orthorhombic CaTiO3, interstitial beryllium
functional: the study of a defect (r²SCAN, against HSE06's band edges)
defect formation energy at mid-gap under the most favorable growth conditions: -2.00 eV
ΔEf of the interstitial (EF at mid-gap, μ of the pure element): -2.80 eV

hexagonal Lu2TlC (lutetium thallium carbide) (P63/mmc)
functional: r2SCAN
bulk modulus B0: 82 GPa

orthorhombic Y2Zr3Ge4 (yttrium zirconium germanide) (Pnma), (010) slab, slab: large
functional: r2SCAN
E_ads(O) from r2SCAN: -2.644 eV

CdHfO3 (R-3)
functional: r2SCAN
ρ: 8.58 g cm⁻³
E_hull (compound itself excluded from the hull): 27 meV per atom
cohesive energy Ec: 5.96 eV atom⁻¹

cubic intermetallic SrPtGa (P213), interstitial hydrogen
functional: r2SCAN
remark: in a cell of 12 atoms
E_bind (single H interstitial): 0.16 eV
relaxation volume of one H interstitial: 1.9 Å3

rhombohedral Sr24Ca7CdO32 (strontium calcium cadmium oxide) (R3m), no spin
functional: PBE0
heat of formation: -2.75 eV atom⁻¹

monoclinic LaIn3S6 (lanthanum indium sulfide) (P21/m)
functional: r2SCAN
ion-clamped dielectric constant (r²SCAN): 7.59

pyrite-type CdSe2 (Pa-3), gap: HSE06, wavelength: 589, thickness: 500
functional: an independent-particle absorption spectrum (r²SCAN+rVV10, shifted to HSE06's gap)
calculated optical absorption edge minus bandgap: 0.25 eV
real part of the complex refractive index at 589 nm: 3.71
birefringence at 589 nm: 0.000

orthorhombic intermetallic SrMg4Pd (Cmcm)
functional: r2SCAN
bulk modulus B0: 38 GPa

Ti2In2N (R-3m)
functional: r2SCAN
shear modulus μ: 42 GPa
modulus of elasticity in tension: 112 GPa

In4SbP3 (Amm2)
functional: the study of doping limits (r²SCAN+rVV10, against HSE06's band edges)
n-type Fermi-level limit below EC: -0.92 eV
p-type doping limit above the VBM: -0.71 eV
lower of the n-type and p-type doping limits: -0.92 eV

Hf4ZnGa10Al (P4mm)
functional: r²SCAN+rVV10
ρ: 9.49 g cm⁻³
E_hull (compound itself excluded from the hull): 25 meV per atom
cohesive energy Ec: 4.33 eV atom⁻¹
electronic DOS g(EF): 0.21 per eV per atom

ordered inverse spinel Mg2TiO4
functional: r²SCANh
calculated band gap Eg: 4.94 eV

trigonal CuSn2Sb3 (copper tin antimonide) (P3m1)
functional: r²SCAN+rVV10
ρ: 6.70 g cm⁻³
E_hull (compound itself excluded from the hull): 104 meV per atom
cohesive energy Ec: 3.15 eV atom⁻¹
electronic DOS g(EF): 0.46 per eV per atom

hexagonal intermetallic La5Sn3 (P63/mcm)
functional: r²SCAN+rVV10
ρ: 6.37 g cm⁻³
E_hull (compound itself excluded from the hull): 8 meV per atom
cohesive energy Ec: 4.78 eV atom⁻¹
electronic DOS g(EF): 0.56 per eV per atom

cubic intermetallic TbIrGa3 (Pm-3m)
functional: r2SCAN
remark: 4f moments left out
magnetic moment: 0.00 μB per atom

tetragonal Ge1 Hf1 O4 (I41/a), neutral oxygen-site vacancy
functional: HSE06
total magnetic moment difference (cell with one vacancy minus perfect cell): 0.00 μ_B

rhombohedral ordered Ga1.5Al0.5O3 (R-3)
functional: HSE06
calculated band gap Eg: 4.86 eV
experiment: Ga1.5Al0.5O3 (alloy, monoclinic beta, C2/m): band gap = 5.15 eV (film, XPS energy loss onset)

trigonal Bi4SnTe7 (bismuth tin telluride) (P-3m1)
functional: the study of doping limits (r²SCAN+rVV10, against HSE06's band edges)
n-type Fermi-level limit below EC: 0.23 eV
p-type doping limit above the VBM: 0.13 eV

hexagonal ZrNb3N4 (zirconium niobium nitride) (P-6m2)
functional: r2SCAN
atomic volume: 11.2 Å³ per atom

cubic ordered Cd0.25Zn0.75Te (P-43m)
functional: HSE06+D3
atomic volume: 29.0 Å³ per atom

orthorhombic Nb15MoB16 (niobium molybdenum boride) (Cmm2)
functional: r2SCAN
shear modulus μ: 209 GPa
modulus of elasticity in tension: 501 GPa

trigonal Bi4 Ge1 S7 (P-3m1)
functional: r2SCAN
VB1–VB2 splitting at the VBM: 0.24 eV

Y3Cu2Al7 (R-3m)
functional: r2SCAN
shear modulus μ: 72 GPa
modulus of elasticity in tension: 172 GPa

CdSiN2 (Pna21), (110) surface
functional: r2SCAN
remark: may be polar
specific surface energy: 1.92 J m⁻²

CdI2-type TiTe2
functional: vdW-DF-cx
magnetic moment: 0.00 μB per atom

hexagonal NdNi6Ge4 (neodymium nickel germanide) (P-6m2)
functional: r2SCAN
remark: 4f moments left out
magnetic moment: 0.00 μB per atom

orthorhombic Ba3BiAs4 (barium bismuth arsenide) (Immm), neutral bismuth-site vacancy, Bi-rich
functional: r²SCAN+rVV10
formation energy: 1.25 eV

Cd2GeS4 (I-42m), (101) surface
functional: r2SCAN
specific surface energy: 0.32 J m⁻²

half-Heusler ZrIrAs (F-43m), (111) surface
functional: r2SCAN
remark: may be polar
specific surface energy: 1.79 J m⁻²

Sm2Mn2Fe15 (R-3m)
functional: r2SCAN
remark: 4f moments left out
maximum on-site magnetic moment: 3.55 μ_B
saturation magnetisation μ_0M_s: 1.94 T
magnitude of the spin polarization at the Fermi level: 66 %
energetic preference for ferromagnetism over the lowest-lying alternative ordering: 46 meV per magnetic atom

rhombohedral Zr3C (zirconium carbide) (R-3m), isolated Yb solute atom
functional: r2SCAN
solution energy of Yb relative to its pure element: 0.31 eV
Yb solution enthalpy at saturation: 0.31 eV
V(cell with one Yb solute) − V(pristine cell): 5.6 Å3